Experimentally, Y2O3 (Ia-3) has a volume of 14.81 Å³/atom (diffraction). Within LDA, yttrium sesquioxide (R-3c) is found to have a cell volume per atom of 13.8 Å³ per atom.
Within PBEsol, Cu3TaSeS3 (R3m) is found to have a cell volume per atom of 20.6 Å³ per atom.
Within PBE, Ti3SnO8 (P3m1) is found to have a cell volume per atom of 26.0 Å³ per atom.
Within rigid-ion Morse (force field), MgZnSi2O6 (R3) is found to have a cell volume per atom of 9.0 Å³ per atom.
In the lab, YNbO4 (C2/c) shows a volume of 12.36 Å³/atom (diffraction). yttrium orthoniobate (P2_1/c) was studied in r²SCAN, where its cell volume per atom equals 13.1 Å³ per atom.
B4PN3 (Cm) was studied in GFN1-xTB (tight binding), where its cell volume per atom equals 7.4 Å³ per atom.
SnCdAsP (I2_12_12_1) was studied in LDA, where its cell volume per atom equals 25.7 Å³ per atom.
As measured, CdS (F-43m) has a volume of 24.81 Å³/atom (diffraction). Within PET-OMAD-S (machine-learned potential), zinc-blende cadmium monosulfide is found to have a cell volume per atom of 24.7 Å³ per atom.
Within PET-OMat-S (machine-learned potential), BaCs3 (Fm-3m) is found to have a cell volume per atom of 97.6 Å³ per atom.
Zn2BeS2Te (Imm2) was studied in r²SCAN, where its cell volume per atom equals 20.5 Å³ per atom.
Measurements on Ag (Fm-3m) find a volume of 17.05 Å³/atom (293 K, diffraction). fcc metallic silver was studied in PBEsol, where its cell volume per atom equals 16.7 Å³ per atom.
Within PBE, NiPd2RuGe2 (P4/nmm) is found to have a cell volume per atom of 14.9 Å³ per atom.
As measured, Si (Fd-3m) has a volume of 20.02 Å³/atom (298 K, diffraction). Within r²SCAN, elemental silicon-I is found to have a cell volume per atom of 20.1 Å³ per atom.
HfNI (R-3m) was studied in PBE+D3(BJ), where its cell volume per atom equals 20.2 Å³ per atom.
Measurements on SnNiCu2 (Fm-3m) find a volume of 13.26 Å³/atom (diffraction). Within MACE-MPA-0 (machine-learned potential), SnNiCu2 (Pmmn) is found to have a cell volume per atom of 13.8 Å³ per atom.
Within r²SCAN, Sn3Si5 (Amm2) is found to have a cell volume per atom of 25.1 Å³ per atom.
GaAlS3 (R3c) was studied in PBE+D3(BJ), where its cell volume per atom equals 17.5 Å³ per atom.
HfTiCSi (Pmn21) was studied in PBEsol, where its cell volume per atom equals 13.5 Å³ per atom.
Experimentally, Pd (Fm-3m) has a volume of 14.71 Å³/atom (diffraction). face-centered cubic palladium was studied in PBEsol, where its cell volume per atom equals 14.6 Å³ per atom.
When Ag3Mg (Pm-3m) is measured, the volume is 17.34 Å³/atom (diffraction). Ag3Mg (I4/mmm) was studied in PET-OMAD-S (machine-learned potential), where its cell volume per atom equals 16.9 Å³ per atom.
Bi4Te3Se3 (R-3m) was studied in GFN1-xTB (tight binding), where its cell volume per atom equals 28.2 Å³ per atom.
Within vdW-DF-cx, CuSnO2 (P4mm) is found to have a cell volume per atom of 14.3 Å³ per atom.
Within PET-OMat-S (machine-learned potential), Ni8PdPtFe2 (Pm) is found to have a cell volume per atom of 11.8 Å³ per atom.
NbS2 (R-3m) was studied in PBE+D3(BJ), where its cell volume per atom equals 18.8 Å³ per atom.